Na3Gd(BO3)2 (P21/c): calculated and measured properties

### Volume
| source | value | notes |
|---|---|---|
| DFT-r2SCAN | 11.84 Å³/atom | calculated |
| lab | 12.04 Å³/atom | 293 K, diffraction |